{"formula": "Li2TaNbO6", "sg": "C2", "xc": "SevenNet-l3i5+D3(BJ) (machine-learned potential)", "lowest optical phonon frequency at Γ (imaginary shown as negative) [cm-1]": 35.26}
{"formula": "rhombohedral Fe3In2", "sg": "#166", "case": "+1% isotropic strain within the (0001) plane", "xc": "r²SCAN", "net spin moment [μ_B/atom]": 1.40}
{"formula": "monoclinic AgInCl4", "sg": "#12", "case": "+1.5% isotropic strain within the (100) plane", "xc": "HSE06", "calculated minimum vertical band gap [eV]": 2.708}
{"formula": "tetragonal Co5Ge2Si3", "sg": "#123", "case": "P = 8 GPa", "xc": "PBEsol", "volume per atom [A^3/atom]": 10.7}
{"formula": "HfSiC2", "sg": "P63mc", "xc": "PBE", "volume per atom [A^3/atom]": 13.3}
{"formula": "tetragonal HgClI", "sg": "#115", "xc": "PBEsol+D3", "remark": "doubtful", "reciprocal of the direction-averaged inverse hole effective mass [m_e]": 0.551}
{"formula": "tetragonal MnFePtCo", "sg": "#99", "xc": "PBE", "net spin moment [μ_B/atom]": 2.17}
{"formula": "Na3As-type trisodium antimonide", "xc": "LAK", "volume per atom [A^3/atom]": 29.2, "measured": "volume = 29.48 Å³/atom (diffraction)"}
{"formula": "rhombohedral Al2PAs", "sg": "#160", "xc": "revPBE+D3", "conduction-band effective mass [m_e]": 0.35}
{"formula": "cubic barium titanium oxide (BaTiO3)", "sg": "#221", "case": "in the unit cell of PbTiO3", "xc": "PBEsol", "calculated minimum vertical band gap [eV]": 1.900, "measured": "unstrained BaTiO3 (Pm-3m): band gap = 3.41 eV (thermal gap from high-temperature equilibrium conductivity (above 600 C), conductivity minimum vs PO2)"}
{"formula": "tetragonal Fe3Co2Pt", "sg": "#123", "case": "-2.25% isotropic strain within the (001) plane", "xc": "PBE", "net spin moment [μ_B/atom]": 1.90}
{"formula": "tetragonal SnSi2", "sg": "#139", "xc": "LDA", "volume per atom [A^3/atom]": 18.6}
{"formula": "rhombohedral lithium orthotellurate (Li6TeO6)", "sg": "#148", "case": "+1.2% isotropic strain within the (0001) plane", "xc": "PBEsol", "calculated minimum vertical band gap [eV]": 3.354}
{"formula": "Cu3ZnO4", "sg": "Cmmm", "xc": "MACE-MPA-0 (machine-learned potential)", "lowest optical phonon frequency at Γ (imaginary shown as negative) [cm-1]": -243.7}
{"formula": "cubic Li2AuSn", "sg": "#216", "case": "in the unit cell of Li2AuGe", "xc": "PBE", "calculated E_gap [eV]": 0.00}
{"formula": "Nb2Se5", "sg": "Pbam", "xc": "SCAN", "remark": "doubtful: the gap is so narrow that the bands may be inverted", "conduction-band effective mass [m_e]": 0.32}